At the PET-MAD-S 1.6 (machine-learned potential) level, Al₂NP [No. 156] (+1% biaxial strain in the (0001) plane) (remark: without LO-TO splitting) shows a highest-frequency Γ mode without LO–TO splitting of 663 cm⁻¹. According to PET-OMat-S (machine-learned potential), ThRu2Ge2 [I4/mmm] (+1.6% uniaxial strain along [110]) (remark: without LO-TO splitting) has a highest-frequency Γ mode without LO–TO splitting of 275 cm⁻¹. According to r²SCAN, M'-type TaGdO₄ (remark: without LO-TO splitting) has a highest-frequency Γ mode without LO–TO splitting of 808 cm⁻¹. According to GGA-PBEsol, carobbiite (KF) (+1.5% uniaxial strain along [111]) (remark: without LO-TO splitting) has a highest-frequency Γ mode without LO–TO splitting of 182 cm⁻¹. When unstrained KF (Fm-3m) is measured, the highest zone-centre phonon is 185.8 cm⁻¹. According to GGA-PBEsol, AlGaInSb₃ [No. 156] (+2.4% uniaxial strain along [11-20]) (remark: without LO-TO splitting) has a highest-frequency Γ mode without LO–TO splitting of 309 cm⁻¹. According to GFN1-xTB (tight binding), rock-salt TiN (-1% uniaxial strain along [110]) (remark: without LO-TO splitting) has a highest-frequency Γ mode without LO–TO splitting of 298 cm⁻¹. At the GGA-PBEsol level, HfZr3S8 [P-4m2] (remark: without LO-TO splitting) shows a highest-frequency Γ mode without LO–TO splitting of 372 cm⁻¹. At the PET-MAD-S 1.6 (machine-learned potential) level, PtRbCsCl₆ [No. 216] (at 4 GPa) (remark: without LO-TO splitting) shows a highest-frequency Γ mode without LO–TO splitting of 353 cm⁻¹. According to PET-MAD-S 1.6+D3(BJ) (machine-learned potential), Cd₃S₂Se [No. 156] (remark: without LO-TO splitting) has a highest-frequency Γ mode without LO–TO splitting of 296 cm⁻¹. According to PET-OMAD-S (machine-learned potential), ordered W₀.₅Mo₀.₅O₂ [No. 65] (remark: without LO-TO splitting) has a highest-frequency Γ mode without LO–TO splitting of 757 cm⁻¹. At the MACE-MPA-0 (machine-learned potential) level, La₄MgP₄O [No. 215] (remark: without LO-TO splitting) shows a highest-frequency Γ mode without LO–TO splitting of 396 cm⁻¹. According to SevenNet-0 (machine-learned potential), ZrN [F-43m] (remark: without LO-TO splitting) has a highest-frequency Γ mode without LO–TO splitting of 278 cm⁻¹. According to PET-OMat-S (machine-learned potential), hexagonal MoSi₂ (remark: without LO-TO splitting) has a highest-frequency Γ mode without LO–TO splitting of 411 cm⁻¹. Experimentally, MoSi2 (I4/mmm) has a highest zone-centre phonon of 440 cm⁻¹ (Raman scattering). At the PBE+D3(BJ) level, WSSe [No. 164] (remark: without LO-TO splitting) shows a highest-frequency Γ mode without LO–TO splitting of 422 cm⁻¹. Measurements on WSSe (Janus 2H-type monolayer, P3m1) find a highest zone-centre phonon of 420 cm⁻¹ (monolayer, 298 K, Raman). According to r²SCAN, MoSiC₂ [No. 156] (+2% biaxial strain in the (10-10) plane) (remark: without LO-TO splitting) has a highest-frequency Γ mode without LO–TO splitting of 769 cm⁻¹. According to PET-OMAD-S (machine-learned potential), Li2PbGa [P4/mmm] (remark: without LO-TO splitting) has a highest-frequency Γ mode without LO–TO splitting of 346 cm⁻¹.